Computed values

intermetallic TiWRh2 [P4/mmm, no. 123] (+0.8% biaxial strain in the (001) plane) was studied in CHGNet 0.3.0 (machine-learned potential), where its volume equals 15 Å³/atom.
Within PBE, BaSrAl7Ge (barium strontium aluminum germanide) [P4mm, no. 99] (+2% biaxial strain in the (001) plane) is found to have a volume of 24 Å³/atom.
intermetallic LiCd3 [Pm-3m, no. 221] was studied in PBE, where its volume equals 20 Å³/atom.
Ti2CoCu [P4/mmm] (+0.5% biaxial strain in the (100) plane) was studied in EAM (force field), where its volume equals 14 Å³/atom.
Within r2SCAN, Ni3PtGeSi3 [Pm, no. 6] (-1.5% uniaxial strain along [001]) is found to have a volume of 13 Å³/atom.
BiScO3 [R3m] was studied in PET-OMat-S (machine-learned potential), where its volume equals 15 Å³/atom. Measurements on BiScO3 (C2) find a volume of 13.73 Å³/atom (diffraction).
AgTaS3 [Amm2] was studied in PBEsol, where its volume equals 19 Å³/atom. In the lab, AgTaS3 (Cmc21) shows a volume of 18.39 Å³/atom (diffraction).
Within PET-MAD-S 1.6 (machine-learned potential), Ga6P5As [P-4m2, no. 115] (-0.5% uniaxial strain along [100]) is found to have a volume of 21 Å³/atom.
SnSi7 (tin silicide) [Amm2, no. 38] (+2% biaxial strain in the (001) plane) was studied in PBEsol, where its volume equals 22 Å³/atom.
La3CI5 [P-1] was studied in PBEsol, where its volume equals 37 Å³/atom.
Si7C [P-43m, no. 215] was studied in GFN1-xTB (tight binding), where its volume equals 19 Å³/atom.
ScFeGe (scandium iron germanide) [P-62m, no. 189] was studied in PBE, where its volume equals 16 Å³/atom.
K2NiF4-type potassium tetrafluoromanganate(II) was studied in PET-OMat-S (machine-learned potential), where its volume equals 17 Å³/atom.
GeSi2O6 [C2, no. 5] was studied in PBE, where its volume equals 14 Å³/atom.
B2 CoFe [Pm-3m] (-2% uniaxial strain along [110]) was studied in PBEsol, where its volume equals 11 Å³/atom. Experimentally, unstrained CoFe (Pm-3m) has a volume of 11.66 Å³/atom (diffraction).
Within vdW-DF-C09, CdPbSSe [R3m, no. 160] (-1.5% biaxial strain in the (0001) plane) is found to have a volume of 24 Å³/atom.